formula  space group  experiment  method  remark  result
Zn3CuRuNi  Amm2  -  r²SCAN  -  bulk modulus B 168 GPa
ScEuCsF7  Cmcm  -  HSE  -  computed Eg (direct) 4.83 eV
Sn3Si3Bi  P3m1  -  r²SCAN  -  ΔHf 0.13 eV per atom
Al2YSi2(01-13) surface  P-3m1  -  r²SCAN  -  surface energy σ 0.89 J m-2
Ru3NaO8  P-3m1  -  r²SCAN  the magnetic order is undecided  net magnetic moment μ 0.00 Bohr magnetons per atom
Zn3O  P-6m2  -  r²SCAN  -  ρ 7.07 g/cm³; energy above the convex hull of competing phases 279 meV/atom; atomization energy per atom 2.35 eV per atom; Fermi-level density of states 0.15 per eV per atom
ScMnMgO4  P31m  -  r2SCAN+U  -  V/N 11.3 A^3/atom
CoNiKTe2  I-4m2  -  r2SCAN+rVV10  -  net magnetic moment μ 0.00 Bohr magnetons per atom
Zn3Hf  P63/mmc  -  r²SCAN  -  V/N 15.6 A^3/atom
Co2NiS4  Fd-3m  -  r²SCAN  -  ΔHf -0.54 eV per atom
HfPbF6  Cmme  -  HSE  -  computed Eg (direct) 6.64 eV
K3CoO2  Pnma  -  HSE  -  computed Eg (direct) 2.92 eV
Al2VLa  P-1  -  r²SCAN  -  V/N 20.6 A^3/atom
ZnInTe  Cm  -  r2SCAN+rVV10  -  ρ 5.99 g/cm³; energy above the convex hull of competing phases 81 meV/atom; atomization energy per atom 2.55 eV per atom; Fermi-level density of states 0.16 per eV per atom
Cu2GeO4  I41/a  -  r2SCAN+U+rVV10  -  modulus of elasticity in shear 44 GPa; Young's modulus (Y) 119 GPa
Ag2OF  C2/m  -  r²SCAN  -  net magnetic moment μ 0.00 Bohr magnetons per atom
Li2MoP5O15  P21/m  -  r2SCAN+U+rVV10  the magnetic order is undecided  maximum atomic magnetic moment μ_max 1.75 μ_B; μ_0M_s 0.12 T; energy gain of the FM state over the most stable alternative spin configuration 0.0 meV per magnetic atom
Fe2O2(OH)2·H2O  P21  -  r2SCAN+U+rVV10  -  modulus of elasticity in shear 53 GPa; Young's modulus (Y) 135 GPa
Sr5GeP2  P21/c  -  r²SCAN  -  V/N 32.2 A^3/atom
RbPbCl3  P4/nmm  -  r2SCAN+rVV10  -  net magnetic moment μ 0.00 Bohr magnetons per atom
Ge2WO5  P-1  -  r²SCAN  -  ρ 7.26 g/cm³; energy above the convex hull of competing phases 90 meV/atom; atomization energy per atom 5.50 eV per atom
ordered Sc0.8Al0.2N  Cmc21  -  r²SCAN  -  V/N 11.1 A^3/atom
rock-salt YAs  -  formation enthalpy -324 kJ/mol, or -1.68 eV/atom (298 K, thermochemical tables)  GGA-PBEsol  -  ΔHf -1.59 eV per atom
SrCaHf2O6  Pmc21  -  r²SCAN  -  bulk modulus B 167 GPa